* zinc indium sulfide (Zn5In2S8) (I-4m2): GW (G0W0 from r2SCAN) calculated minimum vertical gap between the valence and conduction bands 2.96 eV, quasiparticle renormalization factor Z at the VBM 0.77, Z(CBM) 0.81, calculated Eg^SOC 2.95 eV, calculated smallest same-k valence-to-conduction gap with SOC 2.95 eV; vs measured: Zn5In2S8 (P3m1): band gap = 2.88 eV (powder, diffuse reflectance); Zn5In2S8 (hexagonal): band gap = 2.84 eV
* vanadium selenide (V3Se4) (C2/m): r²SCAN average QTAIM charge of V 1.33 e, average QTAIM charge of Se -1.00 e
* SrBi2PdO6 (R3): r2SCAN shifted to the HSE06 gap calculated energy difference ΔE (absorption onset minus band gap) 0.07 eV, direct optical absorption onset E_onset at 10 μm⁻¹ 2.62 eV, direct absorption coefficient at 589 nm 0.00 per μm, photovoltaic efficiency limit of a 0.5 μm film from direct optical transitions 15.8 %
* calcium vanadium copper phosphide (Ca3V2Cu2P4) (P-3m1): r²SCAN unscreened plasma frequency 2.34 eV, Fermi velocity vF (rms) 3.49 ×10⁵ m/s, ρ·λ 34.3 ×10⁻¹⁶ Ω m², lowest Drude plasma frequency 0.15 eV, maximum plasma frequency 2.86 eV, resistivity × MFP along the best axis 22.9 ×10⁻¹⁶ Ω m²